Simulation summary

CuAl [Pm-3m, #221]; MACE-MPA-0 (machine-learned potential); average volume per atom: 13.2 Å^3/atom; vs observed: CuAl (C2/m): volume 14.03 Å³/atom (diffraction)
SnGe6Si [P3m1], neutral Ge interstitial, 32-atom cell, from the pure elements; GGA-PBEsol; formation energy E_f: 2.09 eV
NaCl-type YBi; GGA-PBE; average volume per atom: 31.6 Å^3/atom
Al₃GaN₄ [P3m1, #156]; GGA-PBEsol (remark: doubtful: the cell and its end members may not have kept one structure); energy relative to the composition-weighted average of AlN and GaN in their P63mc forms: 5.208 meV/atom
LiSbSe₂ [P2₁/m, #11]; GGA-PBE; bulk modulus B0: 24 GPa
tetragonal SrTiO₃ [I4/mcm, #140], neutral Ti_Sr, 40-atom host supercell; GGA-PBEsol (remark: doubtful: the moment doesn't fit the electron count, so bands are partly filled on this k-mesh); net spin magnetic moment per cell: 0.558 μ_B; maximum atom-resolved spin moment: 0.738 μ_B
Cu (001) surface, 9.1 Å thick film; r²SCAN; vacuum work function: 4.50 eV; vs observed: work function 4.59 eV (fcc, single crystal, (001) face)
PtNiAl2 [Pmn21]; PET-OMat-S (machine-learned potential); average volume per atom: 14.0 Å^3/atom